Computed values

When Cu$_4$Mo$_3$WO$_{14}$ in P1 is calculated with r2SCAN meta-GGA, the volume is 12.3 Å³/atom. We ran GGA-PBEsol on a neutral Zr vacancy (4-fold site) in Zr6SnBi2 in P31m (27-atom cell) and found that its density of states within about 0.4 eV of the Fermi level is 0.744 states/eV per atom. When S substituting for Te in La3Te4 in I-43d (1 in 16) is calculated with r2SCAN meta-GGA, the density of states within about 0.4 eV of the Fermi level is 0.781 states/eV per atom. When the (11$\bar{2}$0) facet of Mn$_2$Fe$_2$Co in R3m (film thickness 3.6 Å) is calculated with GGA-PBEsol (remark: doubtful), the surface energy is 2.97 J/m2. We ran r2SCAN+SOC on a neutral Ga-on-Pt antisite ($\mathrm{Ga_{Pt}}$) (next to 4 Hf and 8 Pt) in HfPt$_6$Ga in P4/mmm (32-atom supercell, referenced to the pure elements) (remark: doubtful: it includes the strain energy of another functional's geometry) and found that its formation energy is 0.22 eV. When the (010) facet of La$_2$NiSb in Pnma (film thickness 11.2 Å) is calculated with HSE12s, the work function is 3.12 eV. When the (001) surface of Ti2Ta2C3 in C2/m (15.5 Å film) is calculated with r2SCAN+SOC, the work function is 3.24 eV. When a neutral vacancy on the Sn sublattice ($\mathrm{V_{Sn}}$) (5-fold site) in SnCl$_2$ in C2/m (27-atom supercell) is calculated with SOGGA, the calculated widest gap near the Fermi level is 1.684 eV and the calculated gap between filled and empty levels is 1.684 eV. Experiment gives undoped SnCl2 (Pnma) a band gap of 3.9 eV (300 K, diffuse reflectance). We ran HSE06 hybrid DFT on the (11$\bar{2}$0) facet of Ti$_2$In in P6$_3$/mmc (film thickness 9.4 Å) and found that its density of states within about 0.2 eV of the Fermi level is 0.788 states/eV per atom. When AlGa$_3$Te$_{10}$ in Cm is calculated with r2SCAN+rVV10, the density is 5.506 g/cm³, the mean distance to the nearest neighbour is 2.668 Å, the lattice constant a is 16.06 Å, the lattice constant b is 4.173 Å, the lattice constant c is 13.61 Å and the β of the conventional cell is 90.34 °. We ran r2SCAN meta-GGA on Cd at the Nb position ($\mathrm{Cd_{Nb}}$) in Cr3Si-type Nb$_3$Al (sublattice concentration 1/24) and found that its density of states within about 0.4 eV of the Fermi level is 0.964 states/eV per atom. When Ag$_2$CdSnS$_2$Se$_2$ in C2 is calculated with B1WC, the calculated widest gap near the Fermi level is 0.950 eV and the calculated gap between filled and empty levels is 0.950 eV. We ran rVV10 on W2Sn2Te3S5 in P1 (remark: doubtful: the cell and its end members may not have kept one structure) and found that its energy of mixing from WSnTe4 and WSnS4 in the Cm structure is -4.665 meV/atom. We ran DD-r2SCANH on Pd substituting for Mg in MgAl2O4 in I41/amd (1 in 4) and found that its net spin moment of the cell is 2 μB and its largest spin moment on one atom is 1.376 μB. We ran HSE12s on a (100)-cut slab of Ba$_2$CdB$_2$O$_6$ (≈8 Å thick, Ba → Ca substitution at the outermost Ba sites) and found that its ionization potential is 6.55 eV. When the (11-20) surface of LaNiO3 in R-3c (8.1 Å film) is calculated with HSEsol, the magnetic moment is 0.20 μB/atom. When Ge at the Cd position ($\mathrm{Ge_{Cd}}$) in wurtz-stannite Cu$_2$CdSiS$_4$ (sublattice concentration 1/4) is calculated with GGA-PBEsol, the substitution energy is 1.32 eV. When the (100) facet of GdCu$_2$Ge$_2$ in I4/mmm (film thickness 6.0 Å) is calculated with HSE06 hybrid DFT, the magnetic moment is 1.52 μB/atom. We ran DFT-LDA on the (0001) facet of Pd$_3$Ni in P6$_3$/mmc (film thickness 4.4 Å) and found that its work function is 5.50 eV. When HfZr$_3$STe$_7$ in P3m1 is calculated with r2SCAN+D3(BJ), the lattice constant a is 3.938 Å and the lattice constant c is 26.62 Å. We ran r2SCAN meta-GGA on Cd at the Sb position ($\mathrm{Cd_{Sb}}$) in Ti$_2$PSb in P6$_3$/mmc (dopant: Cd, 25%) and found that its lattice constant a is 3.595 Å, its lattice constant c is 12.94 Å, its mean distance from the doped site to its 6 nearest neighbours is 3.003 Å and its change in volume per atom is 0.484 %. We ran r2SCAN meta-GGA on Pt substituting for Ti (6-fold site) in TiO in P-62m (1 in 18) and found that its lattice constant a is 5.040 Å, its lattice constant c is 2.901 Å, its mean distance from the doped site to its 6 nearest neighbours is 2.342 Å and its change in volume per atom is 2.779 %. We ran HSE06 hybrid DFT on the (11$\bar{2}$0) facet of Ga$_4$AlN$_2$As$_3$ in R3m (film thickness 3.7 Å) and found that its calculated smallest direct gap is 2.818 eV. When the (001) surface of V6Mo2Mn in C2/m (6.3 Å film) is calculated with r2SCAN meta-GGA, the mean distance to the nearest neighbour is 2.397 Å, the distance between the film's outermost nuclei is 5.309 Å and the shortest distance between two atoms is 2.329 Å. We ran HISS on a neutral Zn self-interstitial ($\mathrm{Zn_{i}}$) in ZnNi$_2$Se$_4$ in I4$_1$/amd (28-atom supercell) (remark: doubtful: a label or description may not fit the structure that was computed) and found that its density of states within about 0.4 eV of the Fermi level is 0.392 states/eV per atom. When a neutral arsenic-site vacancy (site 3 of 6) in InGaAl4As6 in P3m1, no. 156 (48-atom host supercell) is calculated with r2SCAN+D3(BJ) (remark: doubtful: the moment doesn't fit the electron count, so bands are partly filled on this k-mesh), the net spin moment of the cell is 0.778 μB and the largest spin moment on one atom is 0.085 μB. When ZrTaIr$_6$ in P4/mmm is calculated with rev-vdW-DF2, the density of states within about 0.4 eV of the Fermi level is 0.564 states/eV per atom. We ran HISS+SOC on the (110) facet of PtPdCu$_2$ in Fm$\bar{3}$m (film thickness 6.3 Å) (remark: doubtful) and found that its density of states within about 0.2 eV of the Fermi level is 0.447 states/eV per atom. When La2SnO5 in Pbam is calculated with HSE06 hybrid DFT, the shear modulus (Hill average) is 69.63 GPa, the Young's modulus (Hill average) is 182.4 GPa, the Poisson's ratio (Hill average) is 0.310, the longitudinal speed of sound in a polycrystal is 5.872 km/s, the transverse speed of sound in a polycrystal is 3.083 km/s and the elastic Debye temperature is 431.1 K. We ran HSE06 hybrid DFT on the (010) facet of KMnF$_4$ in P2$_1$/c (film thickness 7.7 Å) and found that its electron affinity is 3.18 eV. When NaLiTe in P$\bar{6}$2m is calculated with DFT-LDA, the calculated widest gap near the Fermi level is 2.032 eV and the calculated gap between filled and empty levels is 2.032 eV. When the (100) facet of V$_3$Ga$_2$ in P4/mbm (film thickness 6.5 Å) is calculated with r2SCAN meta-GGA, the calculated band gap is 0.00 eV.